Simulation summary

compound & symmetry & case & functional & remark & result & experimental value \\
\hline
Ni2Si & P-62m & - & DFT-r2SCAN & - & average volume per atom 10.7 A^3/atom & Ni2Si (P63/mmc): volume 10.22 Å³/atom (diffraction) \\
orthorhombic Rb2TiF5 & Immm & - & PBEsol+SOC & - & near-Fermi-level density of states (DOS, window half-width ≈ 0.2 eV) 0.368 states/eV per atom; maximum local spin moment 0.893 Bohr magnetons; maximum magnitude of the site-projected orbital moment 0.022 Bohr magnetons & - \\
monoclinic Ba6O5F & C2/m & - & DFT-r2SCAN & - & near-Fermi-level density of states (DOS, window half-width ≈ 0.4 eV) 0.182 states/eV per atom & - \\
rhombohedral V3CrSe8 & R-3m & atomically thin sheet, 1L & vdW-DF-C09 & - & magnetic moment 0.39 Bohr magnetons per atom & - \\
HfMoCN & P31m & - & r2SCAN+rVV10 & - & E_form -0.66 eV per atom & - \\
CaPt2AlSi & P4/nmm & (100) surface, 12.4 Å film & optB88-vdW & - & near-Fermi-level density of states (DOS, window half-width ≈ 0.2 eV) 0.493 states/eV per atom & - \\
TiMnPtAl & F-43m & (110) surface, 4.2 Å film & DFT-r2SCAN & doubtful & average nearest-neighbor distance 2.568 Å; slab thickness d between the centres of the outermost atoms 2.504 Å; minimum interatomic distance 2.562 Å & - \\
orthorhombic ordered Sn0.5Ge0.125Si0.375 & Amm2 & Al(Ge), on 1 of 4 sublattice sites & DFT-HSE06 & - & calculated max. energy gap near E_F 0.432 eV; calculated E_LUMO − E_HOMO 0.000 eV & - \\
tetragonal ZrMnPt2 & I4/mmm & Pt(Zr)[0], 32-atom simulation cell & vdW-DF2 & - & near-Fermi-level density of states (DOS, window half-width ≈ 0.4 eV) 0.724 states/eV per atom; spin polarisation near the Fermi level -44.38 %; total spin magnetic moment of the cell 28.35 Bohr magnetons; maximum local spin moment 3.528 Bohr magnetons & - \\
tetragonal Ga2Al3As3Sb2 & I-4m2 & - & DFT-HSE06 & - & calculated band gap 1.53 eV & - \\
CaFe4Sb12 skutterudite & - & Ca(i)[0], 34-atom simulation cell, with respect to the elemental phases & r2SCAN+rVV10 & doubtful: it includes the strain energy of another functional's geometry & formation enthalpy -0.27 eV & - \\
trigonal Cd3STe2(11-20) slab & P3m1 & 4.4 Å thick & DFT-PBEsol & - & surface energy γ 0.22 J m⁻² & - \\
WNi2 & P6/mmm & - & PBEsol+SOC & - & calculated band gap 0.00 eV & - \\
tetragonal TiTa2 & I4/mmm & Sn(Ta), on 1 of 18 sublattice sites & DFT (LDA) & doubtful: it includes the strain energy of another functional's geometry & substitution energy -1.16 eV & - \\
tetragonal Mg2LaPt2(1 0 0) slab & I4/mmm & 4.1 Å thick & DFT-r2SCAN & doubtful & near-Fermi-level density of states (DOS, window half-width ≈ 0.2 eV) 0.527 states/eV per atom & - \\
trigonal TiPt4S3Se7 & P3m1 & - & DFT-r2SCAN & doubtful: the average over energy may be far from the value at the Fermi level itself, and can even change the other way & near-Fermi-level density of states (DOS, window half-width ≈ 0.4 eV) 0.195 states/eV per atom & - \\
orthorhombic SrLa2O4 & Cmcm & S(O) (next to 2 La and 2 Sr), on 1 of 16 sublattice sites & DFT-PBEsol & - & calculated max. energy gap near E_F 2.567 eV; calculated E_LUMO − E_HOMO 2.567 eV & - \\
scheelite SrWO4 & I41/a & Cu substituting for W, 1 in 8 & r2SCAN+rVV10 & doubtful & calculated max. energy gap near E_F 2.825 eV & - \\
monoclinic Y2Sc5InN8 & C2/m & V(N)[0] (next to 3 Sc and 3 Y), 32-atom simulation cell, with respect to the elemental phases & r2SCAN+D3(BJ)-ATM & - & formation enthalpy 4.24 eV & - \\
ScPdSi & Pnma & Sn substituting for Si, 1 in 8 & MACE-MPA-0 (machine-learned potential) & - & substitution energy 0.84 eV & - \\
tetragonal Y2Pt3ZnGa4 & P-4m2 & - & DFT-r2SCAN & - & near-Fermi-level density of states (DOS, window half-width ≈ 0.4 eV) 0.476 states/eV per atom & - \\
orthorhombic V2Pt(0 0 1) slab & Fmmm & 17.6 Å thick & DFT-r2SCAN & - & surface energy γ 3.47 J m⁻² & - \\
trigonal Sr3Ag2Zn2P4 & P-3m1 & V(Ag)[0], 33-atom simulation cell & DFT-HSE06 & - & near-Fermi-level density of states (DOS, window half-width ≈ 0.4 eV) 0.080 states/eV per atom & - \\
tetragonal BaGa & I4/mmm & - & DFT-r2SCAN & - & lattice parameter a 7.469 Å; unit cell dimension c 9.215 Å; volumetric mass density 5.351 g/cm^3; average nearest-neighbor distance 3.054 Å; minimum interatomic distance 2.637 Å & - \\
hexagonal Ti3Ir2Ge3(10-10) slab & P-62m & 6.1 Å thick & DFT-r2SCAN & - & E_vac − E_F 4.53 eV & - \\
Na2Ta2SeS3 & P3m1 & (11-20) surface, 5.1 Å film & DFT-r2SCAN & - & E_vac − E_F 3.57 eV & - \\
tetragonal Hf2Rh2Au(1 0 0) slab & P4/mbm & 11.0 Å thick & HSE12 & - & E_vac − E_F 3.70 eV & - \\
cubic RhInBi(1 1 0) slab & F-43m & 16.0 Å thick & SG4 & - & near-Fermi-level density of states (DOS, window half-width ≈ 0.2 eV) 0.496 states/eV per atom & - \\
hexagonal Fr3As & P63/mmc & - & DFT-r2SCAN & doubtful: the average over energy may be far from the value at the Fermi level itself, and can even change the other way & near-Fermi-level density of states (DOS, window half-width ≈ 0.4 eV) 0.730 states/eV per atom & - \\
orthorhombic Ba2VN3 & Cmce & Ge(N) (site 2 of 3), on 1 of 12 sublattice sites & MACE-MPA-0 (machine-learned potential) & - & substitution energy 2.79 eV & - \\
LiCrBr4 & P2/m & sheet, 3 layers & vdW-DF-C09 & - & magnetic moment 0.50 Bohr magnetons per atom & - \\
Ag2CuPS4 & I-4 & (100) surface, 8.3 Å film & HSE03 & - & CBM depth below vacuum 3.85 eV & - \\